- Pb<sub>2</sub>HgO<sub>2</sub>Br<sub>2</sub> (C2/m, monoclinic): hybrid DFT (HSE06) theoretical least direct gap 3.29 eV, theoretical band gap with spin-orbit coupling 2.78 eV, theoretical least direct gap with spin-orbit coupling 3.10 eV
- C5H5BClNO2 (P21/c): hybrid DFT (HSE06) theoretical least direct gap 4.96 eV, theoretical band gap with spin-orbit coupling 4.92 eV
- Cs3RbMo2S8 (P-3m1): hybrid DFT (HSE06) theoretical least direct gap 2.65 eV, theoretical band gap with spin-orbit coupling 2.59 eV
- CaCuF<sub>6</sub> (P-1, triclinic): DFT (r2SCAN) theoretical least direct gap 0.63 eV
- K2ThBr6 (P21/c): hybrid DFT (HSE06) theoretical least direct gap 5.57 eV, theoretical band gap with spin-orbit coupling 5.46 eV, theoretical least direct gap with spin-orbit coupling 5.47 eV
- KGaGeO<sub>4</sub> (P31c, trigonal): hybrid DFT (HSE06) theoretical least direct gap 5.12 eV, theoretical band gap with spin-orbit coupling 5.11 eV
- germanium monosulfide (Imm2, orthorhombic): hybrid DFT (HSE06) theoretical least direct gap 1.95 eV, theoretical band gap with spin-orbit coupling 0.87 eV; vs measured: GeS (Pnma): smallest direct gap 1.59 eV (single crystal, 295 K, photoreflectance); GeS (orthorhombic distorted rocksalt, Pnma): band gap 1.7 eV
- Mn<sub>3</sub>OF<sub>8</sub> (Cc, monoclinic): hybrid DFT (HSE06) theoretical least direct gap 2.54 eV
- calcite-type vanadium borate: hybrid DFT (HSE06) theoretical least direct gap 2.92 eV
- Mn3SnO6 (Pc): hybrid DFT (HSE06) theoretical least direct gap 2.05 eV, theoretical band gap with spin-orbit coupling 2.03 eV
- InSeBr (C2/m): hybrid DFT (HSE06) theoretical least direct gap 2.26 eV, theoretical band gap with spin-orbit coupling 2.24 eV
- HgCdF6 (R-3): hybrid DFT (HSE06) theoretical least direct gap 2.18 eV, theoretical band gap with spin-orbit coupling 2.14 eV
- vanadium disulfide (P6<sub>3</sub>mc, hexagonal): hybrid DFT (HSE06) theoretical least direct gap 0.88 eV
- alpha-NH<sub>4</sub>B<sub>5</sub>O<sub>6</sub>(OH)<sub>4</sub>·2H<sub>2</sub>O: hybrid DFT (HSE06) theoretical least direct gap 7.53 eV, theoretical band gap with spin-orbit coupling 7.53 eV
- SrLa<sub>2</sub>Br<sub>8</sub> (C2/m, monoclinic): hybrid DFT (HSE06) theoretical least direct gap 4.37 eV, theoretical band gap with spin-orbit coupling 4.22 eV, theoretical least direct gap with spin-orbit coupling 4.26 eV
- Cr3TeO8 (P63mc): hybrid DFT (HSE06) theoretical least direct gap 1.56 eV, theoretical band gap with spin-orbit coupling 1.39 eV